{"formula": "As1 Lu6 S4", "sg": "Cmcm", "xc": "r2SCAN", "N(E) within ~0.4 eV of EF [states/eV per atom]": 0.473, "polycrystalline shear modulus in the Voigt-Reuss-Hill approximation [GPa]": 46.78, "aggregate Young's modulus Y (VRH) [GPa]": 120.7, "Hill-averaged Poisson ratio": 0.290, "isotropic aggregate VP [km/s]": 4.145, "aggregate shear-wave velocity VS [km/s]": 2.254}
{"formula": "Cd3 Se5 Sn3 Te1", "sg": "C2/m", "xc": "PBEsol", "N(E) within ~0.4 eV of EF [states/eV per atom]": 0.204}
{"formula": "RuRh2In3", "sg": "I4/mmm", "case": "+2.25% biaxial strain in the (001) plane", "xc": "r2SCAN+rVV10", "N(E) within ~0.4 eV of EF [states/eV per atom]": 0.336}
{"formula": "S1 Se7 Ta1 W3", "sg": "P3m1", "case": "-0.5% uniaxial strain along [11-20]", "xc": "SCAN+rVV10", "N(E) within ~0.4 eV of EF [states/eV per atom]": 0.201}
{"formula": "Ag13 In3", "sg": "Amm2", "case": "+2% uniaxial strain along [100]", "xc": "r2SCAN", "N(E) within ~0.4 eV of EF [states/eV per atom]": 0.278, "E_strain [meV per atom]": 1.147, "σ_uniaxial (tensile > 0) [GPa]": 0.667}
{"formula": "TaWS2Te2", "sg": "P3m1", "xc": "r2SCAN-L", "N(E) within ~0.4 eV of EF [states/eV per atom]": 0.488}
{"formula": "CuAu-I-type PtMn", "case": "+2% biaxial strain in the (100) plane", "xc": "AM05", "remark": "doubtful: the run may have ended in a false, metastable or unconverged electronic or spin state", "N(E) within ~0.4 eV of EF [states/eV per atom]": 0.618}
{"formula": "Ru1 Ta15", "sg": "Pm-3m", "xc": "PBEsol", "N(E) within ~0.4 eV of EF [states/eV per atom]": 1.150}
{"formula": "ZrMo3S2Te6", "sg": "P3m1", "case": "on the lattice of TiMo3S2Te6", "xc": "LDA", "N(E) within ~0.4 eV of EF [states/eV per atom]": 0.402}
{"formula": "Fe5 Ge3", "sg": "I4/mcm", "experiment": "Fe5 Ge3 (B8_2, P63/mmc): ordered moment 1.3 μB (for Fe, 0 K, 2a site)", "xc": "PBEsol", "N(E) within ~0.4 eV of EF [states/eV per atom]": 0.881, "spin polarization P close to the Fermi level [%]": -54.43, "largest local spin magnetic moment μ_spin [μB]": 1.992}
{"formula": "HfSnSe2Te2", "sg": "P3m1", "case": "at 6 GPa", "xc": "LDA", "N(E) within ~0.4 eV of EF [states/eV per atom]": 0.332}
{"formula": "PtNi8", "sg": "I4/mmm", "case": "no spin", "xc": "r2SCAN+rVV10", "N(E) within ~0.4 eV of EF [states/eV per atom]": 2.131, "ΔE relative to the ferromagnetic (FM) start [meV per Ni atom]": 122.3}
{"formula": "Nb3 O9 Pb2 Sn1", "sg": "Cmmm", "case": "+3.38% shear strain between [100] and [001]", "xc": "r2SCAN", "N(E) within ~0.4 eV of EF [states/eV per atom]": 0.358, "E_strain [meV per atom]": 0.914, "τ [GPa]": 0.706}
{"formula": "Bi4 In1 Se7", "sg": "P-3m1", "case": "+1% biaxial strain in the (0001) plane", "xc": "r2SCAN+D3(BJ)", "remark": "doubtful: the average over energy may be far from the value at the Fermi level itself, and can even change the other way", "N(E) within ~0.4 eV of EF [states/eV per atom]": 0.241}
{"formula": "S7 Se1 Sn3 V1", "sg": "P3m1", "case": "-3% biaxial strain in the (0001) plane", "xc": "MVS", "N(E) within ~0.4 eV of EF [states/eV per atom]": 0.262, "spin polarization P close to the Fermi level [%]": 76.04, "largest local spin magnetic moment μ_spin [μB]": 1.267}
{"formula": "S8 V3 Zr1", "sg": "R-3m", "xc": "r2SCAN+D3(BJ)", "N(E) within ~0.4 eV of EF [states/eV per atom]": 0.440, "spin polarization P close to the Fermi level [%]": 84.82, "largest local spin magnetic moment μ_spin [μB]": 1.200}
{"formula": "Cr1 Zn1", "sg": "Pm-3m", "xc": "PBEsol+SOC", "N(E) within ~0.4 eV of EF [states/eV per atom]": 0.799, "largest local spin magnetic moment μ_spin [μB]": 2.939, "magnitude of the largest atomic orbital magnetic moment [μB]": 0.022}
{"formula": "Sr2FeMoO6", "sg": "P4/mmm", "case": "P4/mmm order with 33% unlike pairs", "xc": "BEEF-vdW", "N(E) within ~0.4 eV of EF [states/eV per atom]": 0.339, "spin polarization P close to the Fermi level [%]": -24.61, "largest local spin magnetic moment μ_spin [μB]": 3.333}
{"formula": "Cu1 Ir4 V4 Zn3", "sg": "I4mm", "xc": "LDA", "N(E) within ~0.4 eV of EF [states/eV per atom]": 0.430}
{"formula": "Nb1 S3 Se5 W3", "sg": "P3m1", "xc": "HSE06+D3(BJ)", "N(E) within ~0.4 eV of EF [states/eV per atom]": 0.204}
{"formula": "Ge2 Ni2 Np1", "sg": "P4/mmm", "case": "+1.5% uniaxial strain along [001]", "xc": "PBEsol+SOC", "remark": "doubtful: the result may owe much to the strain of another method's geometry", "N(E) within ~0.4 eV of EF [states/eV per atom]": 1.582}
{"formula": "ordered SrMg0.25Zn0.75", "sg": "I4/mmm", "xc": "HSE06", "N(E) within ~0.4 eV of EF [states/eV per atom]": 0.629}
{"formula": "Cr2 Fe1 S4", "sg": "Fd-3m", "experiment": "ordered moment 4.2 μB (powder, for Fe, neutron diffraction)", "xc": "LDA", "N(E) within ~0.4 eV of EF [states/eV per atom]": 0.619, "spin polarization P close to the Fermi level [%]": 71.83, "largest local spin magnetic moment μ_spin [μB]": 2.590}
{"formula": "Al1 Ge3 Mo1 V1", "sg": "Cm", "case": "on the lattice of VMoSiGe3", "xc": "r2SCAN", "N(E) within ~0.4 eV of EF [states/eV per atom]": 0.460}